Calculated properties

InB3As4 (P-43m) by r2SCAN+D4 (remark: doubtful: the gap is so narrow that the bands may be crossed or inverted) → calculated minimum direct band gap 0.070 eV
BaAl2HfO6 (P4/mmm), at 2.5 GPa by optB86b-vdW → calculated minimum direct band gap 2.558 eV
anatase TiO₂ (I4₁/amd) by GFN1-xTB (tight binding) → calculated minimum direct band gap 1.776 eV [expt.: smallest direct gap = 3.5 eV (anatase)]
SnMgS₂ (P6̄m2) by LDA → calculated minimum direct band gap 0.385 eV
Mg₂AsBr (R3m) by PBE+D3(BJ) → calculated minimum direct band gap 0.160 eV
ordered Hf₀.₅Zr₀.₅O₂ (P4̄m2), uniaxial [001] strain of +2% by GW (G₀W₀@LDA) → calculated minimum direct band gap 6.173 eV
Sr₂ScNbO₆ (P4/mmm) by HSE06 → calculated minimum direct band gap 2.227 eV
Cd₃S₂Se (P3m1) by HSE06@PBE → calculated minimum direct band gap 1.526 eV
Sr₂SnTiO₆ (Pmm2), lattice parameters set to Ba₂SnTiO₆ values by revPBE → calculated minimum direct band gap 1.994 eV
SnPt₂S₆ (P3̄m1), (0001) plane strained biaxially by -1% by HSE06 → calculated minimum direct band gap 1.769 eV
RbCdGeAs₂ (P1̄), uniaxial [100] strain of -2.4% by HSE06@PBE → calculated minimum direct band gap 1.341 eV
InTe (C2/m) by PBE0 (remark: doubtful: the step to a band edge, which was taken from another method's bands, may not hold here) → calculated minimum direct band gap 1.210 eV [expt.: InTe (tetragonal TlSe-type, I4/mcm): band gap = 0.4 eV (77 K, scanning tunnelling spectroscopy)]
AlGaO₃ (R3c) by HSE06@PBE → calculated minimum direct band gap 5.748 eV [expt.: AlGaO3 (alloy, R-3c): band gap = 6.45 eV (film, XPS energy-loss onset)]
Ba₂ZrTiO₆ (P4mm) by PBE → calculated minimum direct band gap 2.424 eV
CdPbSSe (R3m), (112̄0) plane strained biaxially by +1% by GLLB-SC → calculated minimum direct band gap 1.620 eV
cubic SrTiO3 (Pm-3m), +1.5% uniaxial strain along [111] by WC → calculated minimum direct band gap 2.088 eV [expt.: unstrained SrTiO3 (cubic perovskite, Pm-3m): smallest direct gap = 3.75 eV (Γ-Γ)]